First-principles data

Formula	Space group	Theory	Remark	Result	experimental value
SrBi₂O₄	#12	HSE06+D3	-	theoretical minimum vertical gap between the valence and conduction bands 3.83 eV; theoretical SOC-corrected band gap 3.58 eV; mass density 7.86 g/cm³; energy above the convex hull of competing phases -21 meV atom⁻¹	density = 7.392 g/cm³ (from XRD lattice parameters)
Sc2Se5O13	P-1	HSE06	-	theoretical minimum vertical gap between the valence and conduction bands 4.51 eV; theoretical SOC-corrected band gap 4.49 eV	-
KC₄O₃N₂H₄Br	#14	HSE06	-	theoretical minimum vertical gap between the valence and conduction bands 4.46 eV	-
lithium aluminum selenide (LiAlSe₂)	#122	HSE06	-	theoretical minimum vertical gap between the valence and conduction bands 3.93 eV; theoretical SOC-corrected band gap 3.84 eV	LiAlSe2 (Pna21): band gap = 3.6 eV (powder, optical band gap)
magnesium boron nitride (Mg₃BN₃)	#194	r2SCANh	-	theoretical minimum vertical gap between the valence and conduction bands 2.51 eV; mass density 2.42 g/cm³; energy above the convex hull of competing phases 19 meV atom⁻¹	density = 2.4 g/cm³ (hexagonal, Mg3BN3(I), low-pressure phase, calculated from lattice parameters)
Gd₃BiO₃	#12	r2SCAN+rVV10	-	theoretical minimum vertical gap between the valence and conduction bands 0.72 eV	-
Ge₅SeS₄	#12	HSE06	-	theoretical minimum vertical gap between the valence and conduction bands 0.07 eV; theoretical SOC-corrected band gap 0.00 eV	-
warwickite MgGaO(BO₃)	-	HSE06	-	theoretical minimum vertical gap between the valence and conduction bands 5.31 eV; theoretical SOC-corrected band gap 5.29 eV	-
Cu2ZnGeTe4	I-42m	HSE06	-	theoretical minimum vertical gap between the valence and conduction bands 0.52 eV; theoretical SOC-corrected band gap 0.17 eV	-
Cd₃PCl₃	#164	HSE06	-	theoretical minimum vertical gap between the valence and conduction bands 3.07 eV; theoretical SOC-corrected band gap 2.92 eV	Cd3PCl3 (phase not stated): optical gap = 2.7 eV (UV-visible absorption)
BaEr₂Te₄	#62	HSE06	4f levels left out	theoretical minimum vertical gap between the valence and conduction bands 1.35 eV; theoretical SOC-corrected band gap 1.12 eV	-
Ba₃OTe₂	#129	HSE06	-	theoretical minimum vertical gap between the valence and conduction bands 2.47 eV; theoretical SOC-corrected band gap 2.18 eV	-
Ge₂SiSe₆	#15	HSE06	-	theoretical minimum vertical gap between the valence and conduction bands 1.99 eV; theoretical SOC-corrected band gap 1.99 eV	-
NaSrBr₃	#148	HSE06	-	theoretical minimum vertical gap between the valence and conduction bands 5.63 eV; theoretical SOC-corrected band gap 5.48 eV	-
chalcopyrite Ga₂AsP	-	HSE06+D3	-	theoretical minimum vertical gap between the valence and conduction bands 2.07 eV; theoretical SOC-corrected band gap 1.98 eV; mass density 4.89 g/cm³; energy above the convex hull of competing phases 5 meV atom⁻¹	Ga2AsP (alloy, F-43m): band gap = 2.0 eV (300 K); GaP0.5As0.5 (alloy, F-43m): smallest direct gap = 2.04 eV (polycrystal, 1e+17 carriers per cm³, 300 K, electroreflectance)
BiSnTe₃	#162	HSE06	-	theoretical minimum vertical gap between the valence and conduction bands 0.46 eV; theoretical SOC-corrected band gap 0.17 eV	-